First-principles data

| Formula | Space group | System | Functional | Remark | Volume [Å3/atom] | observed |
|---|---|---|---|---|---|---|
| Pb4Sn3Se2Te5 | R3m, No. 160 | under biaxial strain of -1.5% in the (0001) plane | PBEsol | - | 30 | - |
| Mg5ZrTa3 | C2, No. 5 | - | EAM (force field) | doubtful: it relaxed to a cell whose proportions differ from the given one's by over 8% | 21 | - |
| TiCrNb2C4 | C2/m, No. 12 | - | PBEsol | - | 10 | - |
| chromium diboride | Cmmm, No. 65 | AFM ↑↓↑↓ | PBEsol | - | 7 | CrB2 (P6/mmm): volume = 7.82 Å³/atom (diffraction) |
| Mg4Au3Sb | I4/mmm, No. 139 | - | LDA | - | 18 | - |
| B7Bi3As2Sb2 | R3m, No. 160 | - | PET-MAD-S 1.6 (machine-learned potential) | - | 18 | - |
| Zr4Al | I4/mmm | - | r²SCAN | - | 22 | - |
| NaSbTe2 | C2/c, No. 15 | - | MACE-MPA-0 (machine-learned potential) | - | 34 | - |
| MnZnF4 | P2_12_12, No. 18 | - | PBEsol | - | 12 | - |
| TiMo3Ge8 | Pm | - | r²SCAN | - | 16 | - |
| Cd2Zn6SeSTe6 | Cm, No. 8 | - | Stillinger-Weber (force field) | - | 28 | - |
| RuO4 | C2/c | +2% biaxial strain in the (001) plane | rev-vdW-DF2 | - | 16 | - |
| TaTiNb5Pd | Immm, No. 71 | -1.2% axial strain in the [100] direction | BEEF-vdW | - | 18 | - |
| ordered Ba0.5Sr0.5Si2 | P6/mmm, No. 191 | - | r²SCAN | - | 24 | - |
| PdPtB | P2/m, No. 10 | under biaxial strain of +1.5% in the (001) plane | PET-OMat-S (machine-learned potential) | - | 13 | - |
| Sr2HfPt4Ga3 | P-4m2, No. 115 | - | r²SCAN | - | 20 | - |
| PtCu3 | P4/nmm, No. 129 | under biaxial strain of +2.4% in the (001) plane | PET-MAD-S 1.6 (machine-learned potential) | - | 13 | - |
| ordered CdSe0.5Te0.5 | P4/nmm, No. 129 | -1.5% axial strain in the [100] direction | PBEsol | - | 24 | - |
| FeNi4Zn3 | P4/mmm, No. 123 | - | MACE-MPA-0 (machine-learned potential) | - | 12 | - |
| NbMoW2Ru4Co8 | I4mm, No. 107 | at 2.5 gigapascals | r²SCAN | - | 12 | - |
| chromium mononitride | P-6m2, No. 187 | - | r²SCAN | - | 8 | CrN (Fm-3m): volume = 8.92 Å³/atom (diffraction) |
| K2TeCl4Br2 | I4/mmm, No. 139 | - | OFR2 | - | 29 | - |
| Ta2WCo5 | Pmmm | at 12 GPa | r²SCAN | - | 12 | - |
| Zr2VS4Se2 | P3m1 | at 4 GPa | r2SCAN+D3(BJ) | - | 21 | - |